- Al2As2GaP in Imm2, (0 1 0) surface, 18.0 Å film: AM05 calculated smallest direct gap 1.625 eV
- Ti3O5 in Cmcm: r2SCAN meta-GGA average DOS within approximately ±0.4 eV of the Fermi level 0.594 states/eV per atom
- AuCuSn2 in P-3m1: PET-MAD-S 1.6 (machine-learned potential) Hill shear modulus 27.65 GPa, E_Hill 74.62 GPa, elastic constant C11 111.6 GPa, elastic constant C12 72.05 GPa, elastic constant C13 56.00 GPa, elastic constant C33 154.6 GPa
- BaNb2O12Sr2Zr2 in R3m: GGA-PBEsol (remark: doubtful: the cell and its end members may not have kept one structure) E_mix (ref. Sr3Zr2Nb2O12 and Ba3Zr2Nb2O12, both R-3m) -1.266 meV per atom
- GeSiTi2 in C2/m, (0 1 0) surface, 5.4 Å film: PW91 average DOS within approximately ±0.2 eV of the Fermi level 0.858 states/eV per atom
- Ge2Si4W3, (100)-oriented film, about 12 Å thick ({112} on the underlying tetragonal axes), with Ta for the outermost Si: GGA-PBE average DOS within approximately ±0.2 eV of the Fermi level 0.376 states/eV per atom
- baddeleyite-type NNbO in P2_1/c, (0 1 0) surface, 5.0 Å film: HSE06@PBE calculated smallest direct gap 2.027 eV; vs experimental value: NNbO (P21/c): band gap 2.1 eV (film)
- HfO6SnSr2 in I4/m, (1 0 0) surface, 8.5 Å film: RPBE EA 2.80 eV